DFT results

crystal  symmetry  functional  remark  computed band gap [eV]  expt.
N4PdSr8  R-3m, rhombohedral  r2SCAN+rVV10  -  0.00  -
BiSe3Y  R3m, rhombohedral  HSE06  -  1.68  -
Mn4RhS8  C2/m  HSE06  -  0.23  -
InS3Si  R-3, rhombohedral  HSE06+D3  -  2.31  -
takedaite (tricalcium borate)  -  r2SCAN0  -  7.93  -
Ge2MoO5  P2_1/c, monoclinic  HSE06  -  2.41  -
Ag2CdGeSe4  I-4, tetragonal  HSE06  -  1.17  -
In2S2Se2Zn  P-42m, tetragonal  DD-r2SCANH with spin-orbit coupling  -  2.38  -
AsNa  P2_1/c, monoclinic  HSE06 with spin-orbit coupling  -  1.21  -
BeCdTe2  P-4m2, tetragonal  r2SCAN+rVV10  -  1.91  -
AsO4PbRb  Pnma, orthorhombic  G0W0 with spin-orbit coupling  -  5.65  -
beryllium telluride  F-43m, cubic  DD-r2SCANH with spin-orbit coupling  -  2.75  band gap 2.8 eV
AgCu2PS4  Pmn2_1, orthorhombic  HSE06  -  2.46  -
MoOF3  Cmcm  HSE06  -  0.92  -
chalcopyrite N2NaP  -  GW (G0W0 from r2SCAN)  -  7.09  -
Au3In2  P-3m1, trigonal  vdW-DF-cx  -  0.00  -
Ga4SnO8  C2/m  r2SCANh  -  3.91  -
Tm3Sb  P42/n  r2SCAN  4f levels left out  0.00  -
BaCaO6Zr2  Imm2, orthorhombic  G0W0 with spin-orbit coupling  -  5.74  -
hexagonal GaTe  P63/mmc  r2SCAN+D4  -  0.59  GaTe (P63/mmc): smallest direct gap 1.45 eV (film, optical transmission)
AsGe2Hg2P3  Cmm2, orthorhombic  HSE06+D3  -  0.00  -
K2PtAs2  Cmcm  HSE06  -  1.12  -
BeIn2Te4  I-4  DD-RSH-CAM with spin-orbit coupling  -  1.62  -
AgCuSiTe4Zn  I-4, tetragonal  DD-RSH-CAM with spin-orbit coupling  -  1.63  -
Cu2SeTe2Zr  C2/m, monoclinic  HSE06  -  0.81  -
infinite-layer SrFeO2  P4/mmm  r2SCAN+U  -  1.12  -
Lu2MgS4  Pnma, orthorhombic  HSE06  -  3.54  -
Co6Ge6Li  P6/mmm, hexagonal  r2SCAN  -  0.00  -
La3Sn2Zn  Cmcm, orthorhombic  r2SCAN+rVV10  -  0.00  -
MgCdBe2Se4  I-42m  HSE06  -  3.21  -
BiGd3O3  C2/m, monoclinic  HSE06  -  0.82  -
O3TaZn  P-1, triclinic  HSEsol  -  2.59  -